| Formula | Symmetry | System | Method | Volume [Å³/atom] | expt. |
|---|---|---|---|---|---|
| UOCl4 | I4/m | - | r2SCAN+D4 | 27 | - |
| HfPdAu2 | I4/mmm | - | r²SCAN | 17 | - |
| TmIr3B2 | P6/mmm | - | r²SCAN | 13 | - |
| ordered Ba0.25Sr0.75Cu2O4 | Pmmm | - | r²SCAN | 14 | - |
| NaAcS2 | P3m1 | - | r²SCAN | 28 | - |
| CsCuHfTe3 | Cmcm | - | r2SCAN+rVV10 | 32 | - |
| Li3MgSn4 | P4/mmm | - | GGA-PBEsol | 21 | - |
| BeThB2O6 | Pca21 | spin-unpolarized | r²SCAN | 9 | - |
| tetragonal zircon bismuth vanadate | - | - | r2SCAN+D4 | 14 | volume 14.63 Å³/atom (diffraction) |
| YFeSi | P4/nmm | - | r²SCAN | 18 | - |
| Mg7H12F2 | Cm | - | HSE | 15 | - |
| NaOH·2H2O | Cm | - | r2SCAN+rVV10 | 8 | - |